DFT results

When cubic ordered RbCd0.5Zn0.5F3 in Fm-3m, #225 is calculated with AM05, the volume per atom is 15.8 Å3/atom.

We ran optB88-vdW on LiSrP in Cmcm and found that its volume per atom is 22.2 Å3/atom.

We ran DFT-PBEsol on rhombohedral Al6WO12 in R-3, #148 and found that its Voigt–Reuss–Hill shear modulus is 118.1 GPa, its VRH-averaged elastic modulus E is 302.1 GPa, its elastic tensor component C11 is 381.1 GPa, its elastic tensor component C12 is 134.3 GPa and its elastic tensor component C13 is 165.4 GPa.

When rhombohedral ordered Mg0.4Zn0.6S0.6Te0.4 in R3m, #160 (uniaxial strain ε = +2% along [1-100]) is calculated with DFT-HSE06, the computed minimum direct band gap is 1.485 eV, the strain-induced change in total energy is 2.068 meV per atom and the tension-positive uniaxial stress is 1.351 GPa.

When trigonal WMo2Se2Te4 in P3m1, #156 (under biaxial strain of +1% in the (0001) plane) is calculated with rVV10 (remark: without LO-TO splitting), the highest optical phonon frequency at Γ is 276 cm-1.

We ran PET-OMat-S (machine-learned potential) on CrTiCN in R3m (at 7.5 GPa) and found that its volume per atom is 9.0 Å3/atom.

When monoclinic PtSSe in C2/m, #12 (under biaxial strain of +1.2% in the (100) plane) is calculated with r2SCAN+D3(BJ), the minimum optical phonon frequency ω_min at the Γ point (imaginary modes negative) is 99.96 cm-1.

We ran DFT-PBEsol on monoclinic Na2LaBiTe4 in P2/m, #10 and found that its Voigt–Reuss–Hill shear modulus is 15.91 GPa, its VRH-averaged elastic modulus E is 40.35 GPa, its Hill-averaged Poisson ratio is 0.268, its longitudinal sound velocity vl (polycrystalline) is 2.964 km s⁻¹, its transverse sound velocity vt of the polycrystalline aggregate is 1.668 km s⁻¹ and its θD from elastic constants is 172.5 K.

We ran SevenNet-0 (machine-learned potential) on tetragonal NbSbP2O10 in P4mm, #99 (remark: doubtful: the cell and its end members may not have kept one structure) and found that its excess enthalpy over a mechanical mixture of P4/nmm NbPO5 and P4/nmm SbPO5 is 3.328 meV per atom.

We ran MS2 on rhombohedral Ca3SiO5 in R3m, #160 (uniaxial strain ε = -0.5% along [0001]) and found that its computed minimum direct band gap is 3.468 eV.

We ran DFT-r2SCAN on orthorhombic Pt2Cu3Ag3 in Fmmm, #69 and found that its calculated density is 12.84 g/cc, its nearest-neighbor distance averaged over all atoms is 2.696 angstrom, its unit cell dimension a is 7.362 angstrom, its b lattice parameter is 7.878 angstrom, its lattice parameter c is 8.065 angstrom and its mean bond length at the Cu site for 12-fold coordination is 2.748 angstrom.

We ran DFT-HSE06 on BAsO4 in F-43m (on the lattice of BNbO4) and found that its computed minimum direct band gap is 3.506 eV.

We ran SOGGA on tetragonal Mg2WPt3 in P4/mmm, #123 and found that its minimum optical phonon frequency ω_min at the Γ point (imaginary modes negative) is 57.81 cm-1.

Measurements on unstrained ZnIn2Se4 (I-4) find a volume of 26.60 Å³/atom (diffraction). We ran r2SCAN+D4 on tetragonal ZnIn2Se4 in P-42m, #111 (under biaxial strain of +1% in the (001) plane) and found that its volume per atom is 27.2 Å3/atom.

We ran DFT-PBEsol on orthorhombic YMgAl in Imma, #74 and found that its room-temperature resistivity is 30.5 μΩ·cm.

We ran DFT-PBEsol on tetragonal ordered In0.5Al0.5Pb in P4/mmm, #123 and found that its θD from elastic constants is 123.7 K.

When Sn2BiSbS5 in R3m is calculated with rVV10, the minimum optical phonon frequency ω_min at the Γ point (imaginary modes negative) is 27.09 cm-1.

When tetragonal Hf4GaPbAs6 in I-42m, #121 is calculated with rev-vdW-DF2, the E_form is -0.56 eV per atom.

We ran TM on Ta4Mo3 in P6/mmm and found that its volume per atom is 17.3 Å3/atom.

We ran PET-OMat-S (machine-learned potential) on rhombohedral Ta3Mn2 in R-3m, #166 (remark: without LO-TO splitting) and found that its highest optical phonon frequency at Γ is 244 cm-1.

We ran DFT-r2SCAN on Cs3F2Br in P-3m1 (on the lattice of Cs3F2Cl) and found that its nearest-neighbor distance averaged over all atoms is 3.092 angstrom and its average of the 6 shortest interatomic distances from the Br site is 3.501 angstrom.

We ran LAK on cubic Y6Al2C in Fm-3m, #225 and found that its E_form is -0.38 eV per atom.

We ran MACE-MPA-0 (machine-learned potential) on Li2Ta3Nb3O16 in C2 and found that its E_form is -2.84 eV per atom.

When orthorhombic WIr5 in Cmmm, #65 is calculated with DFT (LDA), the volume per atom is 14.1 Å3/atom.

We ran DFT-r2SCAN on tetragonal SnB2Se4 in I422, #97 and found that its computed minimum direct band gap is 2.127 eV.

We ran WC on orthorhombic Mg2CdSe2Te in Cmc21, #36 (uniaxial strain ε = -3% along [100]) and found that its strain-induced change in total energy is 3.241 meV per atom and its tension-positive uniaxial stress is -1.183 GPa.

We ran DFT-r2SCAN on rhombohedral NaGaO2 in R-3m, #166 (under biaxial strain of +3% in the (0001) plane) and found that its strain-induced change in total energy is 20.45 meV per atom and its average in-plane normal stress (+ tensile, − compressive) is 10.19 GPa.

When cubic CuAg7P4 in P-43m, #215 is calculated with PET-MAD-S 1.6 (machine-learned potential), the E_form is 0.19 eV per atom.

When CuSnAs in P63mc is calculated with DFT-r2SCAN, the density of states within about 0.2 eV of the Fermi energy is 0.340 states/eV per atom.

We ran MS-PBEl on V3C4 in Immm (on the lattice of V3B4) and found that its density of states within about 0.2 eV of the Fermi energy is 0.468 states/eV per atom.

When tetragonal Ir2PtNi in I-4m2, #119 (under biaxial strain of +1.5% in the (001) plane) is calculated with PET-OMat-S (machine-learned potential) (remark: without LO-TO splitting), the highest optical phonon frequency at Γ is 215 cm-1.

We ran DFT-PBEsol on rhombohedral YNiAuZn in R3m, #160 (at the lattice parameters of YNiCuZn) and found that its density of states within about 0.2 eV of the Fermi energy is 0.518 states/eV per atom and its average Fermi velocity is 5.426 10⁵ m/s.